First-principles data

Formula  Space group  Case  lab value  Method  Remark  Result
cubic SnTi₃  Pm3̄m  +2.4% biaxial strain parallel to (110), zero out-of-plane strain  -  WC  -  calculated band gap E_g 0.00 eV
trigonal NbPtS₆Sn  P3m1  -  -  r²SCAN+rVV10  -  lattice parameter a 3.532 Å; unit-cell edge length c 17.12 Å; mass per unit volume 5.380 g cm⁻³; average nearest-neighbour interatomic distance 2.477 Å; shortest bond length from Sn to its first coordination sphere 2.537 Å; distance from Sn to its farthest first-shell neighbor 2.538 Å
monoclinic Ag₇Cu  C2/m  -  -  LDA  doubtful: it includes the strain energy of another functional's geometry  formation energy per atom 0.07 eV/atom
SnSi4Ge5  Imm2  +2.25% shear strain between [100] and [001]  -  PBEsol  -  E(ε) − E(0) 2.190 meV/atom; shear stress τ 1.374 GPa
monoclinic O₅Ta₂  C2/m  biaxial ε_∥ = -0.75%, (010) plane  -  SevenNet-l3i5 (machine-learned potential)  -  E(ε) − E(0) 0.808 meV/atom; mean in-plane stress σ_∥ (positive = tensile) -0.927 GPa
orthorhombic Lu₃Pb₇  Cmmm  -  -  PET-OMat-S (machine-learned potential)  without LO-TO splitting  highest phonon wavenumber at q = 0 (without LO–TO splitting) 107 1/cm
rock-salt FRb  -  uniaxial strain ε = -1% along [001]  -  PBEsol  -  average electron effective mass 0.46 m_e
wurtzite HgTe  P63mc  -  HgTe (F-43m): volume = 33.50 Å³/atom (diffraction)  PET-MAD-S 1.6 (machine-learned potential)  -  atomic volume 35.6 A^3/atom
tetragonal CaRh₂Sn₇  I4/mmm  -  -  PBEsol+DMFT  -  maximum dynamically screened moment of a d shell in the paramagnetic state 0.039 μB; instantaneous d-shell moment (maximum over sites) 1.122 μB; quasiparticle mass enhancement 1.021
Cd3Hg2Se2Te3  Cm  -  -  r2SCAN  -  formation energy per atom -0.45 eV/atom
C7H5NO5  P-1  +1.6% biaxial strain in the (100) plane  unstrained C7H5NO5 (P-1): volume = 10.21 Å³/atom (298 K, diffraction)  r²SCAN+D3(BJ)  -  atomic volume 9.7 A^3/atom
tetragonal HfMgTe₄Tl₂  P4/nbm  -  -  HSE06  doubtful: it includes the strain energy of another functional's geometry  formation energy per atom -0.69 eV/atom